First-principles data

crystal, symmetry, theory, result, experimental value
ScSbO3, R-3, DFT-r2SCAN, calculated least direct gap 4.19 eV, -
SrUO4, R-3m, DFT-HSE06, calculated least direct gap 3.90 eV, -
magnesium phosphide, P-3m1, DFT-HSE06, calculated least direct gap 2.62 eV, Mg3P2 (Ia-3): band gap = 1.6 eV (approximate value)
Cu2HgBr2, I4/mmm, HSE06+D3, calculated least direct gap 2.75 eV; density 6.68 g/cm³; energy above competing phases 132 meV/atom, -
NbS2ICl, Cm, DFT-HSE06, calculated least direct gap 1.05 eV, -
ReAlSi, Cm, DFT-HSE06, calculated least direct gap 1.11 eV, -
Li3ScF6, P321, DFT-HSE06, calculated least direct gap 9.25 eV, -
boron phosphate, Cm, DFT-HSE06, calculated least direct gap 8.45 eV; density 2.57 g/cm³; energy above competing phases 33 meV/atom, BPO4 (I-4): density = 2.81 g/cm³
rhombohedral BiAlO3, R3c, DFT-HSE06, calculated least direct gap 4.14 eV, -
Al3PS3, Pm, DFT-HSE06, calculated least direct gap 2.85 eV, -
"minium (lead(II,IV) oxide)", -, DFT-r2SCAN, calculated least direct gap 1.61 eV, -
Mg2Mn3Se3S2, I4/mmm, DFT-HSE06, calculated least direct gap 2.80 eV, -
Rb2NaCuS2, Ibam, r2SCAN+rVV10, calculated least direct gap 2.26 eV, -
RbCu3Cl4, I222, r2SCAN+rVV10, calculated least direct gap 2.40 eV, -
caesium hexafluorotitanate, Fm-3m, DFT-HSE06, calculated least direct gap 7.37 eV, -
Cs3K2ThP3, C2/m, DFT-HSE06, calculated least direct gap 1.60 eV, -
Na4Cu2OTe2, I4/mmm, DFT-HSE06, calculated least direct gap 0.70 eV, -
beta-strontium cyanamide, -, DFT-HSE06, calculated least direct gap 5.37 eV, -
boron nitride, Amm2, DFT-HSE06, calculated least direct gap 1.90 eV, "BN (hexagonal layered, P63/mmc): smallest direct gap = 6.36 eV (film, 300 K, photocurrent excitation spectroscopy)"
Al2Te5, C2/m, DFT-HSE06, calculated least direct gap 1.75 eV, -
RhSbAs, P21/c, DFT-HSE06, calculated least direct gap 0.78 eV, "band gap = 0.4 eV (ceramic, 300 to 500 K, approximate thermal gap, sintered sample, resistivity vs temperature)"
Li7BiO6, R3m, DFT-r2SCAN, calculated least direct gap 2.15 eV, -
AlSi3As, Cc, DFT-HSE06, calculated least direct gap 1.71 eV; density 2.86 g/cm³; energy above competing phases 210 meV/atom, -
CsCoTi2O6, P-31m, DFT-HSE06, calculated least direct gap 4.31 eV, -